First-principles data

At the HSEsol level, orthorhombic manganese sulphate (MnSO4) (Cmcm) (biaxial ε_∥ = -3.6%, (001) plane) shows a net magnetic moment μ of 0.83 μB/atom.

According to HISS, α-nickel(II) molybdate (biaxial ε_∥ = +2.4%, (001) plane) has a net magnetic moment μ of 0.33 μB/atom.

According to LDA, tetragonal CeCu2Pb2 (I4/mmm) has a net magnetic moment μ of 0.19 μB/atom.

According to PBEsol+SOC, tetragonal Pb2VO4 (I4/mmm) has a net magnetic moment μ of 0.14 μB/atom.

At the HSEsol level, Mg2GdLi (I4/mmm) (on the lattice of Mg2GdAg) shows a net magnetic moment μ of 0.00 μB/atom.

At the PBEsol level, cubic Mn3Ga (Fm-3m) (biaxial ε_∥ = +3%, (111) plane) shows a net magnetic moment μ of 0.01 μB/atom. Experiment gives Mn3Ga (cubic D0_3, Fm-3m) a saturation moment per atom of 0.133 μB (film, 300 K, on V-buffered MgO, possible atomic disorder).

At the PBEsol level, hexagonal UIrAl (P-62m) shows a net magnetic moment μ of 0.52 μB/atom. When it is measured, the saturation moment per atom is 0.32 μB (magnetization).

At the r²SCAN level, monoclinic Na2ScTiO4 (P2/m) shows a net magnetic moment μ of 0.12 μB/atom.

At the rSCAN level, orthorhombic manganese diboride (MnB2) (Pmmn) shows a net magnetic moment μ of 0.28 μB/atom. Measurements on MnB2 (AlB2 type, P6/mmm) find a saturation moment per atom of 0.0833 μB (bulk magnetic measurements).

According to HISS, Fe5CoPd2Ni2 (P4/mmm) has a net magnetic moment μ of 2.00 μB/atom.

According to PBEsol, tetragonal Fe5Co3PtNi (P4mm) (-0.5% uniaxial deformation along [110]) has a net magnetic moment μ of 1.94 μB/atom.

At the r²SCAN level, orthorhombic Na3PuO4 (Fmmm) (biaxial ε_∥ = +1.2%, (001) plane) shows a net magnetic moment μ of 0.38 μB/atom.

According to BEEF-vdW, triclinic C10H8Br2F2Sb2Ni (P-1) has a net magnetic moment μ of 0.04 μB/atom.

At the PBEsol+SOC level, tetragonal Fe2Ni9Ge (P4/mmm) shows a net magnetic moment μ of 0.84 μB/atom.

According to PBEsol+SOC, monoclinic Cs3RbRhO4 (Cm) ([010], [100] shear strain component = +5.4%) has a net magnetic moment μ of 0.33 μB/atom.

At the PBEsol+SOC level, rhombohedral Ti3MnS6 (R-3) shows a net magnetic moment μ of 0.29 μB/atom.

At the r²SCAN level, tetragonal CoPt2Pd5 (I4/mmm) ((101)-layered antiferromagnetic order) shows a net magnetic moment μ of 0.00 μB/atom.

At the HSEsol level, monoclinic Mg2Co10As3P (C2) shows a net magnetic moment μ of 0.89 μB/atom.

According to PBEsol, Fe6O (P-31m) has a net magnetic moment μ of 2.03 μB/atom.

At the PBEsol level, cubic NbCoNiAl (F-43m) ((001) in-plane biaxial strain of -1.5%, no out-of-plane cell relaxation) shows a net magnetic moment μ of 0.16 μB/atom.

At the PBEsol level, rhombohedral MnFe3 (R-3m) (+1.2% uniaxial deformation along [0001]) shows a net magnetic moment μ of 1.78 μB/atom.

At the SCAN+rVV10 level, orthorhombic Fe2BC3 (Fmm2) (keeping the Ru2BC3 lattice) shows a net magnetic moment μ of 0.91 μB/atom.

At the r²SCAN level, orthorhombic Mg2VO3 (Immm) (+2% uniaxial deformation along [010], cell otherwise fixed) shows a net magnetic moment μ of 0.00 μB/atom.

According to PBEsol, PuPt2Si2 (P4/nmm) (+0.5% biaxial strain in the (001) plane) (remark: not the ground state) has a net magnetic moment μ of 1.07 μB/atom.

According to PBEsol+SOC, cubic USn3 (Pm-3m) (remark: not the ground state; doubtful) has a net magnetic moment μ of 0.22 μB/atom.

According to PBEsol, Mg3CuO4 (Cmmm) has a net magnetic moment μ of 0.12 μB/atom.

At the PBE level, Cr6Fe8Ni8As7 (I-42m) shows a net magnetic moment μ of 0.00 μB/atom.

At the PBEsol level, tetragonal Hf4Cr2IrRh (P4/mmm) shows a net magnetic moment μ of 0.21 μB/atom.

According to LDA, trigonal Fe2In (P-3m1) has a net magnetic moment μ of 1.45 μB/atom.

At the PBEsol+U level, cubic Ba2UCrO6 (Fm-3m) shows a net magnetic moment μ of 0.40 μB/atom.

According to PBEsol, Mn5ZnGa4 (P4/mmm) (+2.4% biaxial strain in the (001) plane, other dimensions held) has a net magnetic moment μ of 1.27 μB/atom.

At the PBEsol level, monoclinic VNiSi3 (P2/m) (keeping the HfNiSi3 lattice) shows a net magnetic moment μ of 0.25 μB/atom.